First-principles data

Compound & Space group & Case & Method & Result & experiment \\
\hline
orthorhombic Ca$_2$CdTe$_2$S & Immm & - & DFT (PBEsol) & enthalpy of formation -1.30 eV per atom & - \\
cubic Ba$_2$FeH$_6$ & Fm$\bar{3}$m & - & HSE06 hybrid DFT & theoretical smallest valence-to-conduction band gap at the same k-point 3.544 eV; harmonic average of the effective mass of holes over crystal directions 9.110 m₀ & - \\
tetragonal Ni$_3$Sn & I4/mmm & -3% biaxial strain parallel to (110) & r²SCAN+rVV10 & volume 12.1 Å^3/atom & unstrained Ni3Sn (Fm-3m): volume = 13.37 Å³/atom (diffraction) \\
trigonal SrSiSO$_6$ & P312 & - & DFT (PBEsol) & elastic stiffness constant C$_{33}$ 198.5 GPa; elastic stiffness constant C$_{44}$ 54.69 GPa; Poisson's ratio ν$_H$ in the Hill approximation 0.266; longitudinal wave velocity of the polycrystalline aggregate 7.803 km/s; transverse sound velocity v$_t$ of the polycrystalline aggregate 4.407 km/s; elastic-constant Debye temperature T$_D$ 655.5 K & - \\